## ordered W0.6Mo0.4N (No. 8), +1% biaxial strain in the (100) plane, other dimensions held
r²SCAN results
density of states within about 0.2 eV of the Fermi level: 0.504 states/eV per atom
mean in-plane stress, positive in tension: 7.939 GPa

## TaSn2Te6 (No. 164)
LDA results
density of states within about 0.2 eV of the Fermi level: 0.657 states/eV per atom

## B2 ruthenium aluminide
PBE results
density of states within about 0.2 eV of the Fermi level: 0.799 states/eV per atom
mean Fermi velocity: 5.530 10⁵ m/s

## zinc blende tantalum carbide
rev-vdW-DF2 results
density of states within about 0.2 eV of the Fermi level: 0.352 states/eV per atom
mean Fermi velocity: 7.028 10⁵ m/s

## MgCNi3 (Pm-3m), at 12 GPa
PBEsol results
density of states within about 0.2 eV of the Fermi level: 0.830 states/eV per atom

## TaMo7 (C2/m), at 4 GPa
rev-vdW-DF2 results
density of states within about 0.2 eV of the Fermi level: 0.560 states/eV per atom

## CoNiCu2 (No. 25), +2% uniaxial strain along [100]
PBE results
density of states within about 0.2 eV of the Fermi level: 0.915 states/eV per atom
spin polarisation near the Fermi level: -57.55 %
largest spin moment on one atom: 1.796 μB
energy relative to the unstrained cell: 2.154 meV/atom

## Re2S2SeTe (P3m1)
r2SCAN+D3(BJ) results
density of states within about 0.2 eV of the Fermi level: 0.755 states/eV per atom

## Ta2W3 (No. 69), +2.4% biaxial strain in the (010) plane
PBEsol results
density of states within about 0.2 eV of the Fermi level: 0.572 states/eV per atom
energy relative to the unstrained cell: 20.48 meV/atom
mean in-plane stress, positive in tension: 8.362 GPa

## Ca3GaN3 (No. 123)
RPBE results
density of states within about 0.2 eV of the Fermi level: 0.226 states/eV per atom

## WNbS2Se2 (No. 156)
rSCAN results
density of states within about 0.2 eV of the Fermi level: 0.451 states/eV per atom

## Cr2WMoN4 (No. 25), +0.75% biaxial strain in the (001) plane
PBEsol results
density of states within about 0.2 eV of the Fermi level: 0.619 states/eV per atom
spin polarisation near the Fermi level: 12.87 %
largest spin moment on one atom: 1.101 μB
energy relative to the unstrained cell: 2.274 meV/atom
mean in-plane stress, positive in tension: 5.638 GPa

## Ag3Cu3Sn2 (No. 6), +3% uniaxial strain along [100]
PBEsol results
remark: doubtful: the k-mesh, or the interpolation on it, may be too coarse
density of states within about 0.2 eV of the Fermi level: 0.276 states/eV per atom

## NbTa2Si6 (No. 21), on the lattice of NbV2Si6
PBE results
density of states within about 0.2 eV of the Fermi level: 0.355 states/eV per atom

## hafnium carbide (No. 194)
PBE results
density of states within about 0.2 eV of the Fermi level: 0.085 states/eV per atom

## Sr2ZrNbO6 (No. 123)
PBE results
density of states within about 0.2 eV of the Fermi level: 0.203 states/eV per atom

## MoReP2 (No. 164), on the lattice of MoHfP2
SCAN results
density of states within about 0.2 eV of the Fermi level: 0.559 states/eV per atom

## Co2FeAl (No. 225)
revTPSS results
remark: doubtful
density of states within about 0.2 eV of the Fermi level: 0.230 states/eV per atom
spin polarisation near the Fermi level: 83.88 %

## Li4CoZnIn2 (No. 160)
r2SCAN+rVV10 results
density of states within about 0.2 eV of the Fermi level: 0.426 states/eV per atom

## GePb2C2 (R3m), at 6 GPa
PBE results
density of states within about 0.2 eV of the Fermi level: 0.302 states/eV per atom

## SrPd2Ge2 (I4/mmm)
PBEsol results
density of states within about 0.2 eV of the Fermi level: 0.557 states/eV per atom
Drude plasma energy (mean over directions): 5.345 eV
Drude plasma energy (in the basal plane): 5.228 eV
Drude plasma energy (along c): 5.571 eV
resistivity times mean free path, ρλ (mean over directions): 11.13 10⁻¹⁶ Ω m²
resistivity times mean free path, ρλ (in the basal plane): 10.85 10⁻¹⁶ Ω m²

## Au2PbPAs (No. 38), on the lattice of Au2PbPSb
PBEsol results
density of states within about 0.2 eV of the Fermi level: 0.415 states/eV per atom

## SrAg2Si2 (I4/mmm), +1% biaxial strain in the (001) plane
PBEsol results
density of states within about 0.2 eV of the Fermi level: 0.303 states/eV per atom
energy relative to the unstrained cell: 1.358 meV/atom
mean in-plane stress, positive in tension: 1.156 GPa

## ZrSnS4 (No. 115)
PBE results
remark: doubtful
density of states within about 0.2 eV of the Fermi level: 0.099 states/eV per atom

## Pt3Se4S2 (No. 146), +2% biaxial strain in the (0001) plane
MS2 results
remark: doubtful
density of states within about 0.2 eV of the Fermi level: 0.128 states/eV per atom

## fcc silver
r²SCAN results
density of states within about 0.2 eV of the Fermi level: 0.264 states/eV per atom
mean Fermi velocity: 14.54 10⁵ m/s

## D023 HfAl3 (I4/mmm)
TPSS results
density of states within about 0.2 eV of the Fermi level: 0.288 states/eV per atom

## chromium(III) telluride (No. 148)
AM05 results
density of states within about 0.2 eV of the Fermi level: 0.351 states/eV per atom
spin polarisation near the Fermi level: 42.88 %
largest spin moment on one atom: 2.796 μB
lab value: Cr2Te3 (trigonal, Cr-deficient NiAs-type, P-31c): ordered moment 2.6 μB (for Cr, neutron diffraction)

## PrN (Fm-3m)
PBE results
density of states within about 0.2 eV of the Fermi level: 2.725 states/eV per atom
mean Fermi velocity: 0.571 10⁵ m/s
spin polarisation near the Fermi level: 93.95 %
shear modulus (Hill average): 69.52 GPa
Young's modulus (Hill average): 174.4 GPa
elastic constant C11: 216.7 GPa

## NbMoN2 (No. 194), +2.4% uniaxial strain along [0001]
vdW-DF-cx results
density of states within about 0.2 eV of the Fermi level: 0.343 states/eV per atom

## GaAlNSb (No. 25)
PBE results
density of states within about 0.2 eV of the Fermi level: 0.329 states/eV per atom
mean Fermi velocity: 7.342 10⁵ m/s

## SrSnSi2 (No. 123), at 0.5 GPa
PBE+SOC results
density of states within about 0.2 eV of the Fermi level: 0.385 states/eV per atom